DFT results

Sr-Ru-Ga compound Sr2RuGa6 (P-3), Cd substituting for Ga (Cd(Ga)), 1 in 18 | r²SCAN+SOC | density of states N(E) averaged over approximately EF ± 0.4 eV 0.425 states/eV per atom
CoTeBr (C2/m), neutral Co-on-Te antisite defect (Co(Te)), 36-atom cell | rVV10 | net spin magnetic moment per cell 3 μB | largest atomic spin magnetic moment 1.862 μB
yttrium indium selenide YInSe3 (P3m1) | rSCAN | calculated minimum vertical band gap 1.001 eV
B3P2As (Pmm2), Be substituting for B (Be(B)) (site 2 of 4), 1 in 12 | r2SCAN | ΔE_sub 1.1 eV
Ti2VSi3 (Amm2), (010) surface, 5.6 Å film | TASK | WF 4.3 eV
tungsten nickel silicide WNi2Si3 (Pmc2_1) | HSE12s | density of states N(E) averaged over approximately EF ± 0.4 eV 0.167 states/eV per atom
NaICl2 (P63/mmc) | PET-MAD-S 1.6 (machine-learned potential) | mean atomic volume 32 A^3/atom
strontium calcium gallium oxide SrCaGa4O8 (Imm2), neutral Ca self-interstitial (Ca(i)), 28-atom cell, from the pure elements | HSE06 | E_form -0.3 eV
Sr-Cu-Bi compound SrCuBi (P4/nmm), Ba substituting for Sr (Ba(Sr)), 25% Ba | r2SCAN | density of states N(E) averaged over approximately EF ± 0.4 eV 0.093 states/eV per atom
BaPdBiSb (Cmcm) | HSE06 | calculated bandgap 0.0 eV
Ca2MnO4 (Pbam), (010) surface, 9.2 Å film | r²SCAN+rVV10 | calculated bandgap 1.7 eV
InGa3Al2P3Sb2As (P1) | r2SCAN | formation enthalpy -0.4 eV per atom
Sc-Zr-Zn compound ScZr3Zn8 (P3m1), Mg substituting for Zr (Mg(Zr)) (next to 12 Zn and 4 Zr), 1 in 9 | r²SCAN+SOC | ΔE_sub 0.5 eV
samarium molybdenum carbide Sm2Mo2C3 (C2/m) | PBEsol | net magnetization 1.6 μB/atom
Hf-Zr-Ir-W compound HfZrIr3W (R3m) | RPA@r²SCAN (remark: doubtful: the cell and its end members may not have kept one structure) | HfZrW4–HfZrIr4 mixing energy (F-43m endmembers as reference) -109.4 meV atom⁻¹
cesium lead chromium chloride Cs2PbCrCl6 (I4/m), Bi substituting for Pb (Bi(Pb)), 1 in 4 | AM05 (remark: doubtful: it includes the strain energy of another functional's geometry) | ΔE_sub 1.2 eV
Cr-Rh compound Cr8Rh (I4/mmm), neutral N in an interstitial position (N(i)), 27-atom cell, Rh-rich | HSE06 (remark: doubtful: it includes the strain energy of another functional's geometry) | E_form 0.1 eV
Ba-Cu-Sn compound BaCuSn (C2/m), (110)-oriented surface, 8.3 Å film | rMS-RPBEl | WF 3.6 eV
Nb-W compound NbW (P4/nmm) | r2SCAN | density of states N(E) averaged over approximately EF ± 0.4 eV 0.663 states/eV per atom
lutetium silicide Lu5Si3 (P6_3/mcm), neutral missing Lu atom (v(Lu)) (8-fold site), 32-atom cell | HLE17 | density of states N(E) averaged over approximately EF ± 0.4 eV 0.360 states/eV per atom
tantalum tungsten molybdenum phosphide TaWMoP3 (R3), Cr substituting for W (Cr(W)), 1 in 4 | PBEsol+DMFT | highest long-lived on-site d-electron moment in the paramagnetic (PM) phase 0.559 μB | largest instantaneous d-shell magnetic moment 2.048 μB
yttrium scandium nitride Y2ScN3 (Cmc2_1) | r2SCAN | formation enthalpy -1.9 eV per atom
Cd3Zn2Se2Te3 (Imm2) | PBEsol | B0 49 GPa
orthorhombic MgSiN2 (Pna2_1), Rh substituting for Mg (Rh(Mg)), 1 in 8 | SCAN | calculated largest eigenvalue gap in the neighborhood of the Fermi level 1.223 eV | calculated HOMO-LUMO energy gap ΔEHL 1.223 eV; vs experimental value: undoped MgSiN2 (wurtzite-type superstructure, orthorhombic, Pna21): band gap = 5.6 eV (powder, X-ray absorption and emission spectroscopy)
Co-Pt-Ni compound Co2Pt2Ni7 (C2/m), (100)-oriented surface, 11.4 Å film | HSE06 | WF 4.5 eV
Ru5Pt (P-6m2) | PBEsol | C33 606.0 GPa | C44 139.5 GPa | Poisson's ratio (Hill) 0.281 | longitudinal wave speed cL in a polycrystal 6.274 km s⁻¹ | aggregate shear-wave velocity VS 3.462 km s⁻¹ | Debye temperature derived from elastic moduli 480.9 K
Sc-Zr-Ru-Co compound ScZrRuCo (P4mm), (110)-oriented surface, 6.7 Å film | r2SCAN (remark: doubtful) | largest atomic spin magnetic moment 1.339 μB
Heusler MnCo2Si (Fm-3m), In substituting for Mn (In(Mn)), 1 in 8 | r²SCAN+rVV10 (remark: doubtful: the average over energy may be far from the value at the Fermi level itself, and can even change the other way) | degree of spin polarisation around EF 73.18 %
CuAgSn2Zn2Mn2Se8 (C2) | PBEsol | mean atomic volume 25 A^3/atom
barium lanthanum copper sulfide BaLaCuS3 (P2_1/m) | PBEsol (remark: without LO-TO splitting) | ω_max(Γ) 296 cm⁻¹
cadmium manganese mercury telluride Cd2MnHgTe4 (Pmm2), Bi substituting for Mn (Bi(Mn)), 1 in 4 | LDA (remark: doubtful: the moment doesn't fit the electron count, so bands are partly filled on this k-mesh) | net spin magnetic moment per cell 4.71 μB | largest atomic spin magnetic moment 4.608 μB
Hf5Mn4Ga (P4/mmm) | BLYP | net magnetization 0.2 μB/atom